Computed values

## GaAl5Sb3As3 (Pm), +1.5% uniaxial strain along [001]
GGA-PBEsol results
energy relative to the unstrained cell: 1.862 meV/atom
uniaxial stress, positive in tension: 1.559 GPa

## beta-trisilicon tetranitride
GGA-PBE results
computed smallest direct gap: 4.452 eV
measured: Si3N4 (Fd-3m): band gap = 5.05 eV

## strontium aluminum tantalate (P4/mmm), +1% strain applied along the [100] axis
HSE06@PBE results
computed band gap: 3.02 eV

## titanium orthosilicate (P-3m1), under 2 GPa pressure
r²SCAN results
change in volume: -1.646 %

## WMoIrAg (Pmm2), using the WMoIrCu cell parameters
RPBE results
density of states within about 0.2 eV of the Fermi level: 0.632 states/eV per atom
mean Fermi velocity: 4.200 10⁵ m/s

## FeCoB (Ima2)
GGA-PBE results
remark: doubtful: it includes the strain energy of another functional's geometry
energy of formation: -0.27 eV per atom

## AlGa2PAs2 (Imm2)
PET-OMat-S (machine-learned potential) results
energy of formation: -0.42 eV per atom

## hcp elemental cadmium, +0.75% strain applied along the [11-20] axis
PET-MAD-S 1.6 (machine-learned potential) results
energy relative to the unstrained cell: 0.097 meV/atom
uniaxial stress, positive in tension: 0.083 GPa